We ran DFT-r2SCAN on chromium on the copper site (CrCu) in cubic CuBC4N4 [P-43m, No. 215] (1-in-4 replacement) and found that its a-axis lattice constant is 5.416 Å, its average bond length at the dopant site (4 nearest neighbors) is 2.026 Å and its atomic volume change ΔΩ/Ω_0 is 1.704 %. We ran DFT-r2SCAN on monoclinic MgCd4Zn3S8 [Cm, No. 8] and found that its a-axis lattice constant is 27.19 Å, its unit-cell parameter b is 3.994 Å, its c-axis length is 6.934 Å and its β angle of the conventional unit cell is 104.7 degrees. When shandite-type Pd3Pb2Se2 is calculated with DFT-r2SCAN, the a-axis lattice constant is 6.000 Å and the c-axis length is 14.63 Å. Experimentally, it has a = 5.893, c = 14.621 Å (diffraction). When rhenium on the vanadium site (Re_V) in B-V2O5 [C2/c, No. 15] (1-in-8 replacement) is calculated with DFT-r2SCAN, the a-axis lattice constant is 12.01 Å, the c-axis length is 5.308 Å and the atomic volume change ΔΩ/Ω_0 is 1.721 %. We ran DFT-r2SCAN on rhombohedral Mg2Zn3Al [R-3m, No. 166] and found that its a-axis lattice constant is 5.216 Å and its c-axis length is 12.69 Å. We ran DFT-PBEsol on copper on the nickel site (CuNi) (site 3 of 7) in orthorhombic Pt3Ni7 [Pmm2, No. 25] (1-in-28 replacement) and found that its a-axis lattice constant is 2.617 Å, its unit-cell parameter b is 3.483 Å, its c-axis length is 13.14 Å, its average bond length at the dopant site (12 nearest neighbors) is 2.561 Å and its atomic volume change ΔΩ/Ω_0 is 0.183 %. We ran DFT-r2SCAN on cubic Ba2YHfO6 [Fm-3m, No. 225] and found that its a-axis lattice constant is 8.595 Å. When GdScO3 [P21/m] is calculated with DFT-PBEsol, the a-axis lattice constant is 5.936 Å, the unit-cell parameter b is 3.856 Å, the c-axis length is 6.108 Å, the density ρ is 6.062 g/cm3, the average nearest-neighbour interatomic distance is 2.069 Å and the β angle of the conventional unit cell is 101.4 degrees. Experiment gives GdScO3 (perovskite, Pnma) a density of 6.638 g/cm³ (from unit-cell volume). When manganese on the aluminum site (MnAl) in γ-TiAl [P4/mmm, No. 123] (1-in-16 replacement) is calculated with DFT-r2SCAN, the a-axis lattice constant is 2.814 Å, the c-axis length is 4.008 Å, the average bond length at the dopant site (12 nearest neighbors) is 2.740 Å and the atomic volume change ΔΩ/Ω_0 is -1.171 %. When orthorhombic Ca4Ta4SO13 [Pmm2, No. 25] (middle pair) is calculated with DFT-HSE06, the a-axis lattice constant is 7.392 Å, the unit-cell parameter b is 7.656 Å, the c-axis length is 10.51 Å and the shortest S–S distance is 3.704 Å. We ran DFT-HSE06 on P substituting for N (site 5 of 8) in ZnN6 [P1] (1 in 24) and found that its a-axis lattice constant is 5.945 Å, its unit-cell parameter b is 6.281 Å, its c-axis length is 7.588 Å, its mean dopant–nearest-neighbour distance is 1.600 Å and its atomic volume change ΔΩ/Ω_0 is 6.058 %. We ran DFT-r2SCAN on manganese on the molybdenum site (MnMo) in trigonal TaWMo2N4 [P-3m1, No. 164] (1-in-8 replacement) and found that its a-axis lattice constant is 2.862 Å, its c-axis length is 11.49 Å, its average bond length at the dopant site (6 nearest neighbors) is 2.202 Å and its atomic volume change ΔΩ/Ω_0 is -0.043 %. We ran r²SCAN+rVV10 on As substituting for S (site 2 of 4) in SnBi4S7 [P-3m1] (1 in 21) and found that its a-axis lattice constant is 4.024 Å, its c-axis length is 22.08 Å, its average bond length at the dopant site (3 nearest neighbors) is 2.789 Å and its atomic volume change ΔΩ/Ω_0 is 0.002 %. When trigonal TiTa3V8 [P3m1, No. 156] is calculated with DFT-r2SCAN, the a-axis lattice constant is 5.056 Å and the c-axis length is 8.040 Å. When cubic Sr2AgBi [Fm-3m, No. 225] is calculated with DFT-r2SCAN, the a-axis lattice constant is 8.030 Å. When Al substituting for Ge (next to 3 Ir and 6 Mg) in MgIrGe [P-62m] (1 in 9) is calculated with DFT-r2SCAN, the a-axis lattice constant is 6.606 Å, the c-axis length is 3.787 Å, the average bond length at the dopant site (9 nearest neighbors) is 2.676 Å and the atomic volume change ΔΩ/Ω_0 is 0.066 %. When titanium on the vanadium site (Ti_V) (site 2 of 3) in tetragonal V7Ir [I4/mmm, No. 139] (1-in-28 replacement) is calculated with DFT-r2SCAN, the a-axis lattice constant is 4.217 Å, the c-axis length is 11.96 Å, the average bond length at the dopant site (8 nearest neighbors) is 2.612 Å and the atomic volume change ΔΩ/Ω_0 is 0.752 %. We ran DFT-HSE06 on orthorhombic LiScTi2O6 [Pmc2_1, No. 26] and found that its a-axis lattice constant is 7.437 Å, its unit-cell parameter b is 5.068 Å and its c-axis length is 5.344 Å. We ran DFT-r2SCAN on rhombohedral PtPd3In4 [R3, No. 146] and found that its a-axis lattice constant is 7.409 Å and its c-axis length is 9.029 Å. We ran DFT-r2SCAN on P substituting for S in CoSeS [P213] (1 in 8) and found that its a-axis lattice constant is 5.624 Å, its average bond length at the dopant site (4 nearest neighbors) is 2.288 Å and its atomic volume change ΔΩ/Ω_0 is -0.335 %. When Ca2RhAgN [P4/mmm] is calculated with DFT-r2SCAN, the a-axis lattice constant is 5.024 Å, the c-axis length is 3.791 Å, the density ρ is 5.292 g/cm3, the average nearest-neighbour interatomic distance is 2.392 Å and the avg. distance from Ca to its 2 NNs is 2.512 Å. We ran DFT-HSE06 on monoclinic ScLaSe3 [P2_1/m, No. 11] and found that its a-axis lattice constant is 6.207 Å, its unit-cell parameter b is 4.185 Å, its c-axis length is 10.53 Å, its density ρ is 5.113 g/cm3, its average nearest-neighbour interatomic distance is 2.733 Å and its β angle of the conventional unit cell is 92.43 degrees. When Au substituting for Ag (site 2 of 3) in Co3Ag3Cu [R3m] (8.33% Au) is calculated with DFT-PBEsol, the a-axis lattice constant is 2.672 Å, the c-axis length is 45.56 Å, the average bond length at the dopant site (12 nearest neighbors) is 2.683 Å and the atomic volume change ΔΩ/Ω_0 is 0.187 %. We ran DFT-r2SCAN on iodine on the selenium site (ISe) in hexagonal Y2TeSe [P6_3/mmc, No. 194] (1-in-8 replacement) and found that its a-axis lattice constant is 4.178 Å, its c-axis length is 14.25 Å, its average bond length at the dopant site (6 nearest neighbors) is 3.101 Å and its atomic volume change ΔΩ/Ω_0 is 1.684 %. When Ti substituting for V (site 2 of 3) in V2O3 [R-3] (25% Ti) is calculated with DFT-PBEsol, the a-axis lattice constant is 4.848 Å, the c-axis length is 14.63 Å, the average bond length at the dopant site (6 nearest neighbors) is 2.009 Å and the atomic volume change ΔΩ/Ω_0 is 2.468 %. When La2ZrTiO7 [Imma] is calculated with DFT-r2SCAN, the a-axis lattice constant is 7.508 Å, the unit-cell parameter b is 7.514 Å and the c-axis length is 10.63 Å. When monoclinic Ga2NP [Cm, No. 8] is calculated with DFT-HSE06, the a-axis lattice constant is 12.95 Å, the unit-cell parameter b is 3.528 Å, the c-axis length is 6.100 Å, the density ρ is 4.943 g/cm3, the average nearest-neighbour interatomic distance is 2.075 Å and the β angle of the conventional unit cell is 117.2 degrees. When Sb substituting for P in Ag5PO4Se [P4/nmm] (1 in 4) is calculated with DFT-r2SCAN, the a-axis lattice constant is 6.959 Å, the c-axis length is 7.296 Å, the average bond length at the dopant site (4 nearest neighbors) is 1.885 Å and the atomic volume change ΔΩ/Ω_0 is 2.666 %. We ran DFT-r2SCAN on LaSe2 [C2/m] and found that its a-axis lattice constant is 8.397 Å, its unit-cell parameter b is 5.393 Å and its c-axis length is 7.998 Å. When tetragonal AgIn3Sb2Te2 [P-4m2, No. 115] is calculated with DFT-r2SCAN, the a-axis lattice constant is 4.608 Å and the c-axis length is 13.06 Å. We ran DFT-r2SCAN on tellurium on the iodine site (TeI) (next to 5 Na and 1 Tl) in orthorhombic Na3TlI4 [Cmmm, No. 65] (6.25% Te substitution) and found that its a-axis lattice constant is 9.422 Å, its unit-cell parameter b is 13.21 Å, its c-axis length is 4.647 Å, its average bond length at the dopant site (6 nearest neighbors) is 3.244 Å and its atomic volume change ΔΩ/Ω_0 is -0.867 %. When Nb substituting for Zr in ZrSnSe4 [Pmn21] (1 in 4) is calculated with r²SCAN+D3(BJ), the a-axis lattice constant is 3.767 Å, the unit-cell parameter b is 6.701 Å, the c-axis length is 12.39 Å, the average bond length at the dopant site (6 nearest neighbors) is 2.623 Å and the atomic volume change ΔΩ/Ω_0 is -0.865 %.